Computed values

Within PET-OMAD-S (machine-learned potential), ordered SrS$_{0.25}$Se$_{0.75}$ (space group P4/mmm) is found to have an elastic stiffness constant C$_{44}$ of 20.61 GPa, a Poisson's ratio (Hill) of 0.248, an aggregate compressional wave velocity V$_{P}$ of 4.380 km/s, a speed of sound (shear waves, polycrystal) of 2.535 km/s and a Debye temperature from elastic wave velocities of 272.8 K.
ordered AlP$_{0.5}$As$_{0.5}$ (space group I$\bar{4}$2d) was studied in PET-OMat-S+D3(BJ) (machine-learned potential), where its elastic stiffness constant C$_{44}$ equals 56.53 GPa, its Poisson's ratio (Hill) equals 0.275, its empirical-model Hv equals 6.477 GPa, its aggregate compressional wave velocity V$_{P}$ equals 6.684 km/s, its speed of sound (shear waves, polycrystal) equals 3.723 km/s and its Debye temperature from elastic wave velocities equals 444.3 K.
Within MACE-MPA-0 (machine-learned potential), MoVRuC (space group P$\bar{3}$m1) is found to have an elastic stiffness constant C$_{44}$ of 59.37 GPa, a Poisson's ratio (Hill) of 0.335, an aggregate compressional wave velocity V$_{P}$ of 5.811 km/s, a speed of sound (shear waves, polycrystal) of 2.897 km/s and a Debye temperature from elastic wave velocities of 420.1 K.
CuScAl$_{4}$O$_{8}$ (space group R3m) was studied in SevenNet-0 (machine-learned potential), where its elastic stiffness constant C$_{44}$ equals 70.59 GPa, its Poisson's ratio (Hill) equals 0.317, its aggregate compressional wave velocity V$_{P}$ equals 8.583 km/s, its speed of sound (shear waves, polycrystal) equals 4.446 km/s and its Debye temperature from elastic wave velocities equals 686.0 K.
Within PET-OMAD-S (machine-learned potential), ZnSnO$_{3}$ (space group R32) is found to have an elastic stiffness constant C$_{44}$ of 50.25 GPa, a Poisson's ratio (Hill) of 0.351, an aggregate compressional wave velocity V$_{P}$ of 5.935 km/s, a speed of sound (shear waves, polycrystal) of 2.841 km/s and a Debye temperature from elastic wave velocities of 422.6 K.
Within PET-MAD-S 1.6 (machine-learned potential), Ti$_{3}$WRu$_{2}$ (space group P4/mmm) is found to have an elastic stiffness constant C$_{44}$ of 64.62 GPa, a Poisson's ratio (Hill) of 0.299, an aggregate compressional wave velocity V$_{P}$ of 5.311 km/s, a speed of sound (shear waves, polycrystal) of 2.842 km/s and a Debye temperature from elastic wave velocities of 383.2 K.
Within PET-OMAD-S (machine-learned potential), Cs2Mg2Si2O7 (space group P-31m) is found to have an elastic stiffness constant C$_{44}$ of 51.71 GPa, a Poisson's ratio (Hill) of 0.270, an aggregate compressional wave velocity V$_{P}$ of 6.212 km/s, a speed of sound (shear waves, polycrystal) of 3.487 km/s and a Debye temperature from elastic wave velocities of 494.6 K.
CoNi2Mn (space group R-3m) was studied in PET-OMat-S (machine-learned potential), where its elastic stiffness constant C$_{44}$ equals 83.83 GPa, its Poisson's ratio (Hill) equals 0.248, its aggregate compressional wave velocity V$_{P}$ equals 5.679 km/s, its speed of sound (shear waves, polycrystal) equals 3.288 km/s and its Debye temperature from elastic wave velocities equals 491.1 K.
VMoC$_{2}$ (space group R3m) was studied in SevenNet-0 (machine-learned potential), where its elastic stiffness constant C$_{44}$ equals 96.54 GPa, its Poisson's ratio (Hill) equals 0.389, its aggregate compressional wave velocity V$_{P}$ equals 7.500 km/s, its speed of sound (shear waves, polycrystal) equals 3.196 km/s and its Debye temperature from elastic wave velocities equals 502.0 K.
Pt2Cu3 (space group R-3m) was studied in SevenNet-l3i5 (machine-learned potential), where its elastic stiffness constant C$_{44}$ equals 50.50 GPa, its Poisson's ratio (Hill) equals 0.353, its aggregate compressional wave velocity V$_{P}$ equals 4.361 km/s, its speed of sound (shear waves, polycrystal) equals 2.077 km/s and its Debye temperature from elastic wave velocities equals 291.2 K.
Within PET-OMat-S (machine-learned potential), ZrTiC2 (space group P-3m1) is found to have an elastic stiffness constant C$_{44}$ of 161.0 GPa, a Poisson's ratio (Hill) of 0.247, an aggregate compressional wave velocity V$_{P}$ of 8.462 km/s, a speed of sound (shear waves, polycrystal) of 4.906 km/s and a Debye temperature from elastic wave velocities of 715.2 K.
Within MACE-MPA-0 (machine-learned potential), KCd$_{2}$InTe$_{4}$ (space group I$\bar{4}$2m) is found to have an elastic stiffness constant C$_{44}$ of 9.05 GPa, a highest phonon frequency at q = 0 for the cell used in the calculation of 165.3 1/cm, a Poisson's ratio (Hill) of 0.389, an aggregate compressional wave velocity V$_{P}$ of 2.537 km/s, a speed of sound (shear waves, polycrystal) of 1.082 km/s and a Debye temperature from elastic wave velocities of 106.3 K.
Within PET-OMAD-S+D3(BJ) (machine-learned potential), ordered AlAs$_{0.5}$P$_{0.25}$Sb$_{0.25}$ (space group I$\bar{4}$) is found to have an elastic stiffness constant C$_{44}$ of 47.14 GPa, a Poisson's ratio (Hill) of 0.286, an empirical-model Hv of 5.359 GPa, an aggregate compressional wave velocity V$_{P}$ of 5.645 km/s, a speed of sound (shear waves, polycrystal) of 3.092 km/s and a Debye temperature from elastic wave velocities of 361.2 K.
Within HSE06 hybrid DFT, Sr$_{2}$Pd (space group I4/mmm) is found to have an elastic stiffness constant C$_{44}$ of 8.99 GPa, a Poisson's ratio (Hill) of 0.272, an aggregate compressional wave velocity V$_{P}$ of 2.974 km/s, a speed of sound (shear waves, polycrystal) of 1.665 km/s and a Debye temperature from elastic wave velocities of 167.7 K.
Within PET-OMAD-S (machine-learned potential), LaRuIrP$_{2}$ (space group I$\bar{4}$m2) is found to have an elastic stiffness constant C$_{44}$ of 20.09 GPa, a Poisson's ratio (Hill) of 0.302, an aggregate compressional wave velocity V$_{P}$ of 4.095 km/s, a speed of sound (shear waves, polycrystal) of 2.181 km/s and a Debye temperature from elastic wave velocities of 281.8 K.
Ba$_{2}$OTe (space group P4/nmm) was studied in PET-OMAD-S (machine-learned potential), where its elastic stiffness constant C$_{44}$ equals 11.08 GPa, its Poisson's ratio (Hill) equals 0.308, its aggregate compressional wave velocity V$_{P}$ equals 3.295 km/s, its speed of sound (shear waves, polycrystal) equals 1.734 km/s and its Debye temperature from elastic wave velocities equals 183.3 K. When Ba2OTe (P4/nmm) is measured, the Debye temperature is 158 K (calorimetric, T^3 term of heat capacity).